Calculated properties

DFT-HSE06 run on MoO3-II (P21/m), Fe substituting for Mo, 1 in 8 finished: theoretical widest DOS gap near the Fermi level EF = 2.336 eV, theoretical energy of the lowest unoccupied state relative to the highest occupied state = 2.336 eV, net spin magnetisation per cell = 4 μ_B, highest spin magnetic moment among all atomic sites = 4.026 μ_B [expt.: undoped MoO3 (orthorhombic, Pnma): band gap 3.03 eV (powder, UV-vis diffuse reflectance)]
DFT (LDA) run on ordered Ta0.6Nb0.4N (P-6m2, No. 187) finished: mean density of states in a window of roughly ±0.4 eV centred on EF = 0.129 states/eV per atom